zircon-type yttrium orthovanadate, point defect Rh_Y, site fraction 1/6
functional: DD-RSH-CAM
theoretical widest band gap in the vicinity of the Fermi level: 4.735 eV
theoretical energy separation between the highest filled and lowest empty states: 4.735 eV
net spin magnetic moment per cell: 4 Bohr magnetons
largest single-site spin moment (m_max): 3.011 Bohr magnetons
measured: undoped YVO4 (I41/amd): band gap = 3.5 eV

rhombohedral Cl6Li2RbY (R-3, #148), neutral point defect V_Cl, supercell of 40 atoms
functional: HSE06 hybrid DFT
theoretical widest band gap in the vicinity of the Fermi level: 4.725 eV
theoretical energy separation between the highest filled and lowest empty states: 1.485 eV
net spin magnetic moment per cell: 1 Bohr magnetons
largest single-site spin moment (m_max): 0.244 Bohr magnetons

Ba2LaRuO6 (P-1)
functional: HISS
remark: not the ground state
theoretical widest band gap in the vicinity of the Fermi level: 3.241 eV
theoretical energy separation between the highest filled and lowest empty states: 3.241 eV
largest single-site spin moment (m_max): 2.016 Bohr magnetons
measured: ordered moment = 1.96 μB (powder, for Ru, neutron diffraction)

alpha-magnesium sesquicarbide, point defect Ba_Mg, site fraction 1/12
functional: mBJ
theoretical widest band gap in the vicinity of the Fermi level: 2.069 eV
theoretical energy separation between the highest filled and lowest empty states: 2.069 eV